* high-pressure orthorhombic iron tetraphosphide: DFT-PBEsol volume per atom 13.7 A^3/atom; vs experiment: volume 14.13 Å³/atom (diffraction)
* ZnCdSeTe in I2₁2₁2₁: DFT-HSE06 length of lattice vector a 6.110 Å, unit-cell edge length b 6.111 Å, c 24.74 Å